First-principles data

crystal  space group  case  method  theoretical band gap [eV]  measured
α-Al$_4$SiC$_4$  -  -0.75% equibiaxial strain in (0001)  DFT (r2SCAN)  1.46  unstrained Al4SiC4 (hexagonal, P63mc): band gap = 2.4 eV (single crystal, UV-Vis-NIR transmittance)
HfV$_2$O$_4$  Imma, #74  -  DFT (r2SCAN)  1.74  -
GaPS2Se2  P1, #1  -  DFT (r2SCAN)  2.22  -
RbSnInBr$_4$Cl$_2$  C2, #5  biaxially strained by -2.4% in the (001) plane, cell otherwise fixed  TASK  3.14  -